Calculated properties

monoclinic As1 Ge1 P1 Zn1 [Cc], substitutional S on the P site ($\mathrm{S_{P}}$), 1 in every 8 substituted / HSE06 (remark: doubtful: it includes the strain energy of another functional's geometry) / substitution energy 0.79 eV
rhombohedral C2 Fe1 Li1 O6 [R$\bar{3}$], substitutional S on the O site ($\mathrm{S_{O}}$), 1 in every 24 substituted / SOGGA (remark: not the ground state; doubtful: it includes the strain energy of another functional's geometry) / substitution energy 3.43 eV
triclinic C1 Hf2 N7 Zr6 [P$\bar{1}$], substitutional Ti on the Zr site ($\mathrm{Ti_{Zr}}$) (site 3 of 3), 1 in every 12 substituted / PBEsol / DOS within ~0.4 eV of E$_{F}$ 0.318 states/eV per atom
tetragonal Ga3 In1 Mg4 Sr2 [P$\bar{4}$m2], neutral In-on-Ga antisite defect ($\mathrm{In_{Ga}}$) (4-fold site), pure-element reservoirs, 30-atom supercell / PET-OMAD-S (machine-learned potential) / formation energy E$_{f}$ -0.14 eV
tetragonal Au3 Mn1 (100) [I4/mmm], 4.0 Å slab / PBEsol / average nearest-neighbour interatomic distance 2.751 Å / slab thickness d between the centres of the outermost atoms 2.158 Å / separation of the closest pair of atoms 2.735 Å
monoclinic Cr2 N5 Zr3 (100) [C2/m], 4.4 Å slab / HSE06 / calculated band gap E$_{g}$ 0.00 eV
tetragonal Cr1 Nb1 Ru1 Ta1 (110) [P4mm], 10.9 Å slab / HSE06 (remark: doubtful: the cells may be in different spin or electronic states, so their differences needn't come from the stated change) / DOS within ~0.2 eV of E$_{F}$ 0.530 states/eV per atom
cubic Al1 Fe3 [Fm$\bar{3}$m], substitutional Mo on the Al site ($\mathrm{Mo_{Al}}$), 1 in every 8 substituted / revTPSS (remark: doubtful: it includes the strain energy of another functional's geometry) / substitution energy 0.88 eV
monoclinic Cd1 Hg1 Se2 Te2 Zn2 [C2] / SevenNet-0+D3(BJ) (machine-learned potential) / bulk modulus 49 GPa
orthorhombic Ba1 Br1 Cl1 [Pnma] / TM / calculated maximum gap around the Fermi energy 5.045 eV / calculated electronic gap between occupied and empty levels 5.045 eV
alpha-TeO$_{2}$ [P4$_{1}$2$_{1}$2], substitutional Ir on the Te site ($\mathrm{Ir_{Te}}$), with 25% iridium / PBEsol / calculated maximum gap around the Fermi energy 0.474 eV / calculated electronic gap between occupied and empty levels 0.000 eV; vs experiment: TeO2 (P41212): optical gap 3.69 eV (from a Tauc plot for an indirect gap, at room temperature, by diffuse reflectance, on a powder)
auricupride (AuCu$_{3}$), substitutional Sb on the Cu site ($\mathrm{Sb_{Cu}}$), 1 in every 24 substituted / GAM / DOS within ~0.4 eV of E$_{F}$ 0.294 states/eV per atom
hexagonal Au1 Cu1 O2 [P6$_{3}$/mmc], substitutional S on the O site ($\mathrm{S_{O}}$), 1 in every 16 substituted / HSE06 (remark: doubtful: the cells may be in different spin or electronic states, so their differences needn't come from the stated change) / spin polarization near the Fermi level -15.89 % / net magnetic moment of the simulation cell (spin only) 14.22 Bohr magnetons
rhombohedral Au1 Ni2 Pt1 Sc4 (11$\bar{2}$0) [R$\bar{3}$m], 9.1 Å slab / r²SCAN / specific surface energy 1.31 J m⁻²
tetragonal Pt4 Sr3 Zn4 [I$\bar{4}$2m], neutral C in an interstitial position ($\mathrm{C_{i}}$), pure-element reservoirs, 33-atom supercell / r2SCAN+SOC (remark: doubtful: it includes the strain energy of another functional's geometry) / formation energy E$_{f}$ 1.86 eV
hexagonal N1 Sc2 Sn1 (11$\bar{2}$0) [P6$_{3}$/mmc], 6.5 Å slab / r²SCAN / average nearest-neighbour interatomic distance 2.312 Å / slab thickness d between the centres of the outermost atoms 4.877 Å / separation of the closest pair of atoms 2.051 Å